First-principles data

formula; space group; theory; net spin moment [Bohr magnetons per atom]; measured
Fe₃O₂F₄; P1; r2SCAN+U; 0.11; -
ScGeMoO₆; P4₂nm; r2SCAN+U; 0.00; -
Zr₄Co₄Ge₇; I4/mmm; r2SCAN; 0.00; -
Na3CoMn3S8; R-3m; r2SCAN; 0.24; -
CsVS₃; P-1; r2SCAN+rVV10; 0.00; -
Ce₉Ni₂₆P₁₂; P-6m2; r2SCAN; 0.03; -
Ba2CuRuO6; I4/mmm; r2SCAN+U; 0.00; -
CoV₂O₆; P2₁/c; r2SCAN+U; 0.00; CoV2O6 (P-1): saturation moment per atom = 0.3556 μB (single crystal, in a saturating field, magnetisation)
Y₂VCo₁₆; R3m; r2SCAN; 1.29; -
V₂WSe₄S₂; P3m1; r2SCAN+rVV10; 0.00; -
Ca₅Cu₂Rh₂O₁₂; P1; r2SCAN+U; 0.00; -
V₅(PO₄)₂(P₂O₇)₂; P2₁/c; r2SCAN+U; 0.09; -